Computed values

InTaSe4 [Cmmm] by r2SCAN+SOC (remark: doubtful: it includes the strain energy of another functional's geometry) -> ΔE_f -0.60 eV atom⁻¹
InSb [Cmcm, No. 63] by GGA-PBE -> mean density of states in a window of roughly ±0.4 eV centred on E_F 0.409 states/eV per atom, G_VRH 17.86 GPa, Young's modulus (Voigt–Reuss–Hill average) 45.90 GPa, energy relative to wurtzite 105.9 meV per atom, VRH Poisson's ratio 0.285, longitudinal sound velocity v_l (polycrystalline) 2.979 km s⁻¹; vs experiment: InSb (F-43m): Poisson's ratio = 0.298 (isotropic average of measured elastic constants), longitudinal speed of sound = 3.7 km/s; InSb (zincblende, F-43m): shear modulus = 24.2 GPa (isotropic polycrystal average), Young's modulus = 61.9 GPa (isotropic polycrystal average)
ordered Si1.5Ge1.5N4 [Pm, No. 6], biaxial ε_∥ = +1%, (001) plane by mBJ -> m_h* (harmonic average over directions) 1.488 m_0
Co3Rh3Ti2 [P-4m2, No. 115], biaxial ε_∥ = +1%, (001) plane by GGA-PBE -> (001) out-of-plane strain -1.108 %
InRh4Fe3 [Pmmm, No. 47] by MACE-MPA-0 (machine-learned potential) (remark: without LO-TO splitting) -> maximum zone-center phonon frequency (no LO-TO splitting) 256 1/cm
ordered AlP0.25As0.75 [I-42m, No. 121] by GGA-PBE -> cell volume per atom 22.8 Å³ per atom
ordered Sr0.5Ca0.5NbO3 [P4/mmm, No. 123] by LDA+U -> cell volume per atom 12.5 Å³ per atom
AlYLa2O6 [P4/mmm, No. 123] by AM05 (remark: doubtful) -> m_h* (harmonic average over directions) 0.683 m_0
Nb2TiSi6 [C222, No. 21] by PET-OMat-S (machine-learned potential) (remark: without LO-TO splitting) -> maximum zone-center phonon frequency (no LO-TO splitting) 390 1/cm
In2GaAlSe6, sheet, +3% biaxial strain in its plane by GGA-PBEsol -> electron band mass 0.33 m_0
Cu5AuBr6 [P3m1, No. 156] by DFT-LDA -> ΔE_f -0.33 eV atom⁻¹
GdTaO4 [P2/c], +1.5% biaxial strain in the (100) plane by GGA-PBEsol -> largest local magnetic moment (spin contribution) 6.785 Bohr magnetons, strain energy 4.086 meV per atom, average of the two in-plane principal stresses (tension taken as positive) 3.741 GPa
ordered Mg0.5Zn0.5Sc2Se4 [F-43m, No. 216], biaxial ε_∥ = -2%, (001) plane by MACE-MPA-0 (machine-learned potential) -> cell volume per atom 24.5 Å³ per atom
Cd2AgCCl [P4/mmm, No. 123], strained +2.25% in shear between [100] and [001] by GGA-PBE -> calculated minimum direct band gap 0.678 eV
VTe2, sheet by CHGNet 0.3.0 (machine-learned potential) -> wavenumber of the lowest-lying optical phonon at the Brillouin zone centre (negative if imaginary) 64.33 1/cm
NiPtGe [P3m1, No. 156] by BLYP -> mean density of states in a window of roughly ±0.2 eV centred on E_F 0.472 states/eV per atom
MgSrOS [R3m, No. 160], at 4 gigapascals by GGA-PBE -> m_h* (harmonic average over directions) 0.635 m_0
Ta2O5 [Pmmn, No. 59], biaxial ε_∥ = +1.5%, (010) plane by CHGNet 0.3.0 (machine-learned potential) -> strain energy 5.233 meV per atom, average of the two in-plane principal stresses (tension taken as positive) 3.635 GPa
TaHfSr2O6 [C2/m, No. 12] by DFT-LDA -> wavenumber of the lowest-lying optical phonon at the Brillouin zone centre (negative if imaginary) 64.92 1/cm
BaAuBi [P63/mmc], on the lattice of BaAgBi by GGA-PBEsol -> bulk modulus B 42 GPa
AuSe2NbO7 [Cmcm, No. 63] by PBE+D3(BJ) -> cell volume per atom 14.2 Å³ per atom
TiSiO4 [C2, No. 5], biaxial ε_∥ = +1.5%, (001) plane by HSEsol -> calculated band gap E_g 5.34 eV
MoWO5 [Amm2, No. 38], +3.6% biaxial strain in (001), no Poisson relaxation by r²SCAN -> mean density of states in a window of roughly ±0.2 eV centred on E_F 0.382 states/eV per atom, strain energy 57.93 meV per atom, average of the two in-plane principal stresses (tension taken as positive) 18.16 GPa
SrCl2 [Pnnm, No. 58] by GGA-PBEsol -> cell volume per atom 32.5 Å³ per atom; vs experiment: SrCl2 (Fm-3m): volume = 28.30 Å³/atom (diffraction)
zinc-blende BP [F-43m, No. 216] by GGA-PBEsol -> bulk modulus B 169 GPa; vs experiment: bulk modulus = 173 GPa (zinc blende, elastic measurements)
SrF2 [Pnma], +1.2% shear strain between [001] and [010] by PBE0@PBE -> calculated minimum direct band gap 9.891 eV
Ir4SiGe3 [R3] by GGA-PBEsol -> density 14.95 g/cm3, average nearest-neighbor distance ⟨d_NN⟩ 2.523 Å, lattice parameter a 6.870 Å, cell parameter along the c axis 8.271 Å, average Ir-site bond length (13 nearest neighbors) 2.780 Å
NiSi2 [Fm-3m], -1.5% uniaxial strain along [001] by rSCAN -> calculated band gap E_g 0.00 eV
t-HfO2, -3% biaxial strain in (001), no Poisson relaxation by GGA-PBEsol -> average nearest-neighbor distance ⟨d_NN⟩ 2.032 Å, shortest bond length from O to its first coordination sphere 2.032 Å, first-shell O bond distance (max.) 2.032 Å
Nb3ZrO8 [Cm, No. 8] by GGA-PBE (remark: doubtful: the result may have an error that comes from the set-up or the analysis) -> mean distance between the Nb site and its first-shell neighbors 2.023 Å
rhombohedral Sb [R-3m], -2% uniaxial strain along [11-20] by GGA-PBEsol -> wavenumber of the lowest-lying optical phonon at the Brillouin zone centre (negative if imaginary) 82.59 1/cm
GaCuO2 [R3m, No. 160] by DFT-LDA -> cell volume per atom 11.5 Å³ per atom; vs experiment: GaCuO2 (R-3m): volume = 11.32 Å³/atom (diffraction)